| compound | symmetry | case | functional | remark | result | experiment |
|---|---|---|---|---|---|---|
| gamma-N3Nb4 | I4/mmm | interstitial S | DFT (r2SCAN) | - | binding energy of one added S atom -0.81 eV; volume that one added S atom takes up 13.5 Å³; change of the cell's net moment with one S atom added 0.00 μB | - |
| La2Rh4In3 | Cmce | (150) surface | DFT (r2SCAN) | - | work function 3.38 eV | - |
| Y2CuGe3 (yttrium copper germanide) | Fmmm | isolated Al solute atom | DFT (r2SCAN) | - | heat of solution of Al 0.00 eV; heat of solution of Al at saturation 0.22 eV; change of volume by one atom of Al 2.5 Å³ | - |
| SrMg4Pd2 | P42/mnm | - | r²SCAN+rVV10 | - | shear modulus 23 GPa; Young's modulus 61 GPa | - |
| HoZn16Hf7O32 | C2/m | - | r²SCANh | 4f moments left out | magnetic moment 0.00 μB/atom | - |
| Cs2W(O2)4 | P21/c | - | r²SCAN+rVV10 | - | formation energy -1.30 eV/atom | - |
| ilmenite-type CdO3Sn | - | - | DD-RSH-CAM with spin-orbit coupling | - | calculated excess of the least direct gap over the band gap by DD-RSH-CAM 0.05 eV | - |
| Bi5Ru2O12 | C2/m | - | r²SCAN+rVV10 | - | density 8.83 g/cm³; cohesive energy 4.46 eV/atom | - |
| Sc2Se3 | Fddd | interstitial Ag | a hydrogen-like model (on r²SCAN's band mass) | a hydrogen-like estimate | defect's donor level, below the conduction-band bottom 0.02 eV; defect's deepest level, from the nearer band edge 0.02 eV | - |
| MgMnGe | P4/nmm | (001) surface | RPBE | - | adsorption energy of N by RPBE 0.94 eV | - |
| Bi2TiO5 (bismuth titanium oxide) | Cmc2_1 | - | G₀W₀@r²SCAN (with r²SCAN's spin-orbit coupling added) | - | calculated least direct gap by G0W0 with spin-orbit coupling 4.07 eV; calculated excess of the least direct gap over the band gap by G0W0 with spin-orbit coupling 0.21 eV | - |
| intermetallic Ta2Cu(116) surface | I4/mmm | - | DFT (r2SCAN) | - | work function 4.13 eV | - |
| BiGeTe3 | P-31m | - | hybrid DFT (HSE06) | - | calculated band gap 0.34 eV | - |
| Sr2NiWO6 (strontium nickel tungsten oxide) | P2_1/c | - | r²SCAN+U | - | volume 12.3 Å³/atom | Sr2NiWO6 (I4/m): volume 12.22 Å³/atom (diffraction) |
| GaAlN2 (gallium aluminum nitride) | P3m1 | - | derived from a search for surface states (r²SCAN) | may differ on a face or cut of like energy | share of the crystal's semilocal gap that the face keeps 77 % | - |
| OSeZn2 | I-42d | - | r²SCANh | - | calculated least direct gap 1.81 eV; calculated band gap with spin-orbit coupling 1.78 eV; density 5.73 g/cm³; energy above competing phases 108 meV/atom | - |
| Rb2Li2ZrSe4 (rubidium lithium zirconium selenide) | C222 | - | r²SCAN+rVV10 | - | volume 29.3 Å³/atom | - |
| Sr8P5F | I-4 | - | r²SCAN+rVV10 | - | magnetic moment 0.00 μB/atom | - |
| intermetallic HfZr7(010) surface | Immm | - | BEEF-vdW, on RPBE's structures | - | adsorption energy of CO by BEEF-vdW -3.35 eV | - |
| Fe4CoSi (iron cobalt silicide) | P4/mmm | - | DFT (r2SCAN) | - | shear modulus 102 GPa; Young's modulus 261 GPa | - |
| AgAuTeS3 | P21/c | - | DFT (r2SCAN) | - | formation energy -0.04 eV/atom | - |
| Sr5Mo2N7 (strontium molybdenum nitride) | P-1 | (10-1) facet | DFT (r2SCAN) | - | surface energy 0.92 J/m2 | - |
| intermetallic CsGa7 | R-3m | - | DFT (r2SCAN) | - | density 5.60 g/cm³; energy above competing phases -45 meV/atom; cohesive energy 2.73 eV/atom; states at Fermi level 0.20 per eV per atom | - |
| Bi2Ir2O7 | Fd-3m | - | r²SCAN+rVV10 | - | volume 12.4 Å³/atom | - |
| Y4IrSe3 (yttrium iridium selenide) | Cmmm | - | r²SCAN+rVV10 | - | bulk modulus 74 GPa | - |
| Cu2CdO3 (copper cadmium oxide) | Pmmn | - | DFT (r2SCAN) | - | magnetic moment 0.00 μB/atom | - |
| ClH2Nd | R-3m | - | derived from HSE06, and from the study of doping limits (r²SCAN+rVV10, against HSE06's band edges) | - | span between the two doping limits 1.81 eV | - |
| intermetallic LaHfPt(001) surface | P4/nmm | - | DFT (r2SCAN) | - | surface energy 0.92 J/m2 | - |
| intermetallic La3Ni3Bi | Cmcm | - | r²SCAN+rVV10 | - | formation energy -0.45 eV/atom | - |
| TbPd2Ge2 (terbium palladium germanide) | I4/mmm | - | DFT (r2SCAN) | - | volume 18.2 Å³/atom | - |
| orthorhombic AgAlO2 | - | - | DFT (r2SCAN) | - | volume 12.7 Å³/atom | volume 12.73 Å³/atom (diffraction) |
| Ba7Sr8CuO16 (barium strontium copper oxide) | C2/m | (10-1) facet | DFT (r2SCAN) | may be polar | surface energy 0.45 J/m2 | - |